At the HSE level, ordered MnPS$_{1.5}$Se$_{1.5}$ (R3) (+0.5% biaxial strain in the (0001) plane) shows a calculated band gap E$_{g}$ of 2.61 eV.
At the GGA-PBE level, LaO$_{8}$ScTa$_{2}$ (C2) (on the lattice of LaYTa2O8) shows a calculated band gap E$_{g}$ of 3.53 eV.
At the revPBE level, rutile TiO2 (P42/mnm) shows a calculated band gap E$_{g}$ of 1.86 eV. When it is measured, the band gap is 3.0 eV (rutile, direct).
According to HSE03, diamond (C) has a calculated band gap E$_{g}$ of 5.04 eV. As measured, C (Fd-3m) has a band gap of 5.5 eV (diamond).
At the PBE+U level, Li$_{2}$NiO$_{4}$Zr (C2/m) (-2.4% uniaxial strain along [010]) shows a calculated band gap E$_{g}$ of 2.95 eV.
According to GGA-PBEsol, Cu2ClI (P3m1) has a calculated band gap E$_{g}$ of 0.45 eV.
According to GGA-PBE, ordered ZnS$_{0.75}$Se$_{0.25}$ (P3m1) (+2% uniaxial strain along [0001]) has a calculated band gap E$_{g}$ of 1.68 eV.
According to LDA, S$_{4}$SnTa (P3m1) has a calculated band gap E$_{g}$ of 0.00 eV.
According to rSCAN, CSi$_{9}$ (I-4) has a calculated band gap E$_{g}$ of 0.97 eV.
According to r²SCAN, B$_{3}$Ga$_{3}$Y (R3m) has a calculated band gap E$_{g}$ of 0.00 eV.
At the optB88-vdW level, AsLi$_{2}$O$_{6}$Sb (R-3) (R-3 order with 100% unlike pairs) shows a calculated band gap E$_{g}$ of 3.38 eV.
At the HSE06@PBE level, trigonal Se (P3221) (-0.8% biaxial strain in the (0001) plane) shows a calculated band gap E$_{g}$ of 0.92 eV. As measured, unstrained Se (hexagonal selenium, P3121) has a band gap of 1.8 eV (quoted experimental value).
According to GGA-PBEsol, C$_{4}$HfNbSi$_{2}$ (P3m1) (+0.75% uniaxial strain along [0001]) has a calculated band gap E$_{g}$ of 0.00 eV.
At the optB88-vdW level, CuIrY$_{4}$Zn$_{2}$ (R-3m) shows a calculated band gap E$_{g}$ of 0.00 eV.
At the PBEsol0 level, orthorhombic SiS2 (Ibam) shows a calculated band gap E$_{g}$ of 4.40 eV.
According to PBE+D3, Be$_{3}$CdS$_{3}$Se (R3m) has a calculated band gap E$_{g}$ of 0.86 eV.